Computed values

Q: What does a fit to the RPA's screening (on r2SCAN's bands) give for Mg₁₂Be₁₂Al₃Si₂₂P₄₇ [P1, triclinic]?
A: The inverse range of the screening is 1.22 Å⁻¹.

Task: estimate the r²SCAN result for the strontium niobium oxide Sr₃Nb₄O₁₂ [Pnma, orthorhombic].
Answer: shear modulus 79 GPa and Young's modulus 198 GPa

Task: estimate the r²SCAN result for the titanium ruthenium oxide TiRu₂O₆ [Cmmm, orthorhombic].
Answer: largest atomic moment 0.89 μB, magnetisation 0.00 T and size of the spin polarisation at Fermi level 17 %

Task: estimate the vdW-DF-cx result for Ta(SeO3)F3 [R-3].
Answer: formation energy -2.23 eV/atom

Task: estimate the r²SCAN result for the barium copper silicide Ba₃Cu₄Si₂ [P-62m, hexagonal].
Answer: density 5.30 g/cm³, cohesive energy 3.65 eV/atom and states at Fermi level 0.349 per eV per atom

Task: estimate the r²SCAN result for the (011) surface of potassium neodymium copper sulfide KNd₂CuS₄ [Cmcm, orthorhombic].
Answer: surface energy 0.63 J/m2

Q: What does r2SCAN+rVV10 give for the indium tantalum molybdenum nitride InTa₇Mo₂N₁₀ [P-6m2, hexagonal]?
A: The formation energy is -1.15 eV/atom.

Q: What does r²SCAN give for Hf5N4Te3 [P-6m2]?
A: The density is 10.51 g/cm³, the cohesive energy is 6.30 eV/atom and the states at Fermi level is 0.127 per eV per atom.

Q: What does r²SCAN give for the ordered Ga₀.₅Al₀.₅F₃(111) surface [Fm-3m, cubic]?
A: The surface energy is 1.05 J/m2.

Task: estimate the r²SCAN result for orthorhombic caesium molybdate.
Answer: volume 23.2 Å³/atom
In the lab, Cs2MoO4 (Pnma) shows a volume of 23.15 Å³/atom (diffraction).

Q: What does r²SCAN give for the rubidium hafnium nitride RbHf₆N₇ [R3m, rhombohedral]?
A: The volume is 12.8 Å³/atom.

Task: estimate the G0W0 with spin-orbit coupling result for ordered NaGa₀.₅Al₀.₅Te₂ [I-42m, tetragonal].
Answer: calculated band gap 1.77 eV